Calculated properties

- Pd2BiTe3 (space group P-3m1): PET-OMat-S (machine-learned potential) atomic volume 26.2 A^3/atom
- orthorhombic Sr₂Mn₄Si₃Ge (space group Amm2), pressurized to 6 GPa: r²SCAN (remark: doubtful: the cells may be in different spin or electronic states, so their differences needn't come from the stated change) atomic volume 17.1 A^3/atom
- orthorhombic Si₂C₃ (space group Imma), under biaxial strain of +0.8% in the (010) plane: r²SCAN+D3(BJ) atomic volume 11.1 A^3/atom
- C8H8O2Te2 (space group P-1): r²SCAN+D3(BJ)-ATM atomic volume 11.7 A^3/atom
- orthorhombic Ti₂NbNi₃Cu₃Al₃ (space group Imm2), pressurized to 10 GPa: HSE06 atomic volume 12.5 A^3/atom
- delafossite ScCuO2 (space group R-3m), +3% biaxial strain in the (11-20) plane: r²SCAN atomic volume 13.3 A^3/atom [lab value: unstrained ScCuO2 (R-3m): volume 12.75 Å³/atom (diffraction)]
- TaMnGe (space group P-62m): PET-OMat-S (machine-learned potential) atomic volume 14.6 A^3/atom
- cubic KAsN₂ (space group Fd3̄m): r²SCAN atomic volume 16.0 A^3/atom
- tetragonal TaCu₂Al₅ (space group I4/mmm): HSE06 atomic volume 14.6 A^3/atom
- C12H8AgN5O3 (space group C2): rVV10 atomic volume 10.8 A^3/atom [lab value: volume 11.46 Å³/atom (293 K, diffraction)]
- orthorhombic La₂Sc₆SbAs₇ (space group Imm2): r²SCAN atomic volume 23.5 A^3/atom
- tetragonal Y₂Ni₄InSi₃ (space group P4̄m2): r²SCAN atomic volume 15.7 A^3/atom
- delta-MoN (space group P63mc), at 20 GPa: PBEsol atomic volume 9.4 A^3/atom [lab value: MoN (P63mc) at ambient pressure: volume 10.01 Å³/atom (diffraction)]
- orthorhombic Mg₂HgSnSe₄ (space group Pmm2): WC atomic volume 23.0 A^3/atom
- Kr (space group Im-3m), at 1 GPa: r²SCAN+D3(BJ) atomic volume 39.6 A^3/atom
- hexagonal W₂Mo₃N₅ (space group P6̄m2): PET-OMat-S (machine-learned potential) atomic volume 10.3 A^3/atom
- Ni7Sn (space group P-6m2), -1.2% biaxial strain in the (0001) plane: r²SCAN atomic volume 11.5 A^3/atom
- C8H18N2Te4 (space group C2/m), at 0.5 GPa: r²SCAN+D3(BJ) atomic volume 12.3 A^3/atom
- monoclinic SbAlI₆ (space group C2/m): rev-vdW-DF2 atomic volume 41.8 A^3/atom [lab value: volume 43.04 Å³/atom (diffraction)]
- cubic MnRhCoAl (space group P4̄3m): PBEsol atomic volume 12.3 A^3/atom
- orthorhombic C₄H₁₀N₂O₄ (space group P2₁2₁2₁), under biaxial strain of -1% in the (001) plane: r²SCAN+D3(BJ) atomic volume 7.7 A^3/atom [lab value: unstrained C4H10N2O4 (P212121): volume 8.11 Å³/atom (diffraction)]
- monoclinic La₃Ru₂Ge₃ (space group C2/m): r²SCAN+SOC atomic volume 23.6 A^3/atom
- orthorhombic WAu₃ (space group Pmmn), [010] axis strained uniaxially by -0.75%: PBEsol atomic volume 16.5 A^3/atom
- orthorhombic Ti₃Pt₂Cu₂Al (space group Pmm2): PBEsol atomic volume 14.7 A^3/atom
- monoclinic TiAlMo₁₂ (space group P2/m), pressurized to 6 GPa: PBEsol atomic volume 14.9 A^3/atom
- tetragonal ZrIr₆Al (space group P4/mmm), [001] axis strained uniaxially by +2%: r²SCAN atomic volume 14.9 A^3/atom
- cubic SnO₂ (space group Fd3̄m), [110] axis strained uniaxially by -3.6%: SevenNet-0 (machine-learned potential) atomic volume 15.2 A^3/atom [lab value: unstrained SnO2 (P42/mnm): volume 11.91 Å³/atom (diffraction)]
- MoAu3 (space group R-3m): r²SCAN atomic volume 16.9 A^3/atom
- hexagonal MoP (space group P6̄m2), under biaxial strain of +2% in the (112̄0) plane: r²SCAN atomic volume 14.8 A^3/atom [lab value: unstrained MoP (P-6m2): volume 14.35 Å³/atom (diffraction)]
- rhombohedral SiGeSb₂Se₆ (space group R3): BEEF-vdW atomic volume 29.8 A^3/atom
- WNi2Si3 (space group Pmc21), -0.75% biaxial strain in the (100) plane: PBEsol atomic volume 12.6 A^3/atom
- dhcp Al (space group P6₃/mmc), under biaxial strain of +0.75% in the (0001) plane: LDA atomic volume 16.1 A^3/atom [lab value: unstrained Al (Fm-3m): volume 16.60 Å³/atom (diffraction)]